Simulation summary

| Formula | Symmetry | Functional | Average volume per atom [Å³ per atom] | observed |
|---|---|---|---|---|
| rhombohedral MgRh<sub>6</sub>As<sub>4</sub> | R-3m | r²SCAN | 17.0 | MgRh6As4 (P-6m2): volume 15.03 Å³/atom (diffraction) |
| rhombohedral Ti<sub>2</sub>Ta<sub>3</sub> | R-3m | r2SCAN+rVV10 | 17.6 | - |
| BaSb8 | P4/mmm | r2SCAN+rVV10 | 31.7 | - |
| tetragonal B<sub>2</sub>N | I-4m2 | r²SCAN | 7.3 | - |